DFT results

Cu$_2$SO$_4$ (dicopper sulfate) (space group Fddd, no. 70), isolated sheet, 1L nanosheet / rVV10 / calculated minimum direct band gap: 2.281 eV
Zn$_5$C$_2$Te (space group P31m, no. 157), neutral Zn monovacancy (site 2 of 2), biaxially strained by -2% in the (0001) plane (ordered-cell indices), supercell of 24 atoms, chemical potentials of the pure elements / GGA-PBE / E$_f$: 1.79 eV
Zn$_2$PBr (space group R3m, no. 160) / HSE / calculated minimum direct band gap: 0.808 eV
YRh$_2$ (space group Fd$\bar{3}$m, no. 227), neutral Y monovacancy, 24-atom supercell / GGA-PBE / DOS within ~0.4 eV of E$_F$: 0.771 states/eV per atom
BiSbTe3 (space group Cm), sheet, 2 layers / PBE+D3(BJ) / mean nearest-neighbor separation: 2.923 angstrom / thickness between the outermost atoms: 9.812 angstrom / average interlayer spacing: 6.146 angstrom
B1 zirconium(IV) carbide, (110) slab, 8.3 Å thick film / LDA / DOS within ~0.2 eV of E$_F$: 0.483 states/eV per atom
LiCa4B3N6 (space group Im-3m) / r²SCAN / unit cell dimension a: 7.085 angstrom / crystallographic density D$_x$: 2.649 g/cm^3 / mean nearest-neighbor separation: 1.741 angstrom / mean Ca–neighbor distance (6 nearest neighbors): 2.543 angstrom; vs experiment: a = 7.105 Å (cubic), density = 2.615 g/cm³ (cubic, X-ray density)
NiSiAs (space group F$\bar{4}$3m, no. 216), (110) slab, 9.9 Å thick film / GGA-PBEsol / DOS within ~0.2 eV of E$_F$: 0.456 states/eV per atom
ordered Ba$_{0.5}$Ca$_{0.5}$TaO$_3$ (space group Fm$\bar{3}$m, no. 225) / GGA-PBE / calculated band-gap energy: 0.00 eV
MoGeSi (space group I4mm, no. 107) / LDA / DOS within ~0.2 eV of E$_F$: 0.134 states/eV per atom
VSnH (space group P$\bar{6}$m2, no. 187) / MACE-MPA-0 (machine-learned potential) (remark: doubtful: it relaxed to a cell whose proportions differ from the given one's by over 8%) / C$_{44}$: 54.43 GPa / Poisson's ratio from the Hill-averaged bulk and shear moduli: 0.286 / longitudinal wave velocity of the polycrystalline aggregate: 4.957 km s⁻¹ / aggregate shear-wave velocity V$_S$: 2.711 km s⁻¹ / elastic-constant Debye temperature T$_D$: 383.2 K
B2 ScRu (space group Pm-3m), (110) surface, 13.6 Å film / PW91 / DOS within ~0.2 eV of E$_F$: 0.880 states/eV per atom
AgO$_4$I (space group I$\bar{4}$2m, no. 121), (100) slab, 7.8 Å thick film / HSE / calculated minimum direct band gap: 1.500 eV
ordered Sn$_{0.5}$Ge$_{0.5}$O$_2$ (space group Pnc2, no. 30), neutral Ge monovacancy, 24-atom supercell / r²SCAN / calculated largest gap near E$_F$: 1.437 eV / calculated HOMO-LUMO energy gap ΔE$_{HL}$: 0.679 eV
As3P (space group R-3m), (10-11) surface, 21.7 Å film / HSEsol / calculated band-gap energy: 0.00 eV
WIrO$_4$ (space group P$\bar{4}$2$_1$m, no. 113) / WC / DOS within ~0.4 eV of E$_F$: 0.463 states/eV per atom
Mg3I5Cl (space group P31m) / r²SCAN+D3(BJ) / electron effective mass m*: 0.56 mₑ
InAl$_2$P$_3$ (space group Cmc2$_1$, no. 36), (100) slab, 6.0 Å thick film / GGA-PBE / surface energy: 0.80 J m⁻²
CuPt-ordered InAlP2 (space group R3m), (11-20) surface, 8.1 Å film / r²SCAN / calculated minimum direct band gap: 2.087 eV; vs experiment: Al0.5In0.5P (alloy, F-43m): smallest direct gap = 2.69 eV (film, 5 K)
Mo$_4$Al$_2$CN (space group P$\bar{3}$m1, no. 164), Zn at the Al position, 25% Zn doping / PW91 / DOS within ~0.4 eV of E$_F$: 0.706 states/eV per atom
C14 HfOs$_2$, Ta at the Hf position, 1-in-12 replacement / GGA-PBE / substitution energy: 0.91 eV
CuCrS$_2$ (copper chromium disulfide) (space group R3m, no. 160) / r²SCAN / magnetic moment per atom: 0.75 Bohr magnetons per atom
famatinite (Cu$_3$SbS$_4$) / vdW-DF-cx / DOS within ~0.4 eV of E$_F$: 0.280 states/eV per atom
In3Ga2As3Sb2 (space group Cm), neutral As-on-In antisite (next to 1 As and 3 Sb), 30-atom cell / HSEsol / calculated HOMO-LUMO energy gap ΔE$_{HL}$: 0.000 eV
ordered Al$_{0.625}$Ga$_{0.375}$Te$_{0.375}$Se$_{0.375}$S$_{0.25}$ (space group Pm, no. 6) / r²SCAN+D3(BJ) / mean Ga–neighbor distance (4 nearest neighbors): 2.535 angstrom / mean Al–neighbor distance (4 nearest neighbors): 2.480 angstrom
LiH$_2$N (space group C2, no. 5), neutral Li monovacancy (14-fold site), 32-atom supercell / GGA-PBE / mean outward NN displacement Δr around the defect: -0.108 angstrom / largest atomic shift in the host crystal: 0.538 angstrom
PbSnSe$_2$ (space group P4/nmm, no. 129), (100) slab, 6.5 Å thick film / GGA-PBEsol / E$_{vac}$ − E$_{VBM}$: 4.42 eV
Sc3In2Ga3BAl3N12 (space group P3) / HSE (remark: doubtful: it includes the strain energy of another functional's geometry) / formation energy referenced to the P31m phases of Sc$_3$Ga$_5$BAl$_3$N$_{12}$ and Sc$_3$In$_5$BAl$_3$N$_{12}$: -15.04 meV/atom
GaSb (gallium(III) antimonide) (space group I$\bar{4}$m2, no. 119), (100) slab, 16.3 Å thick film / LDA / electron work function: 4.38 eV; vs experiment: GaSb (F-43m): work function = 4 eV (single crystal, (100) face, p-type)
CoPtSi$_4$ (space group R$\bar{3}$m, no. 166) / GGA-PBEsol / average volume per atom: 14.1 Å³/atom
IrPdSi$_2$ (space group Pmn2$_1$, no. 31), (100) slab, 3.5 Å thick film / GGA-PBEsol / electron work function: 4.66 eV
GeI2, sheet / GGA-PBEsol / E$_{vac}$ − E$_{VBM}$: 5.77 eV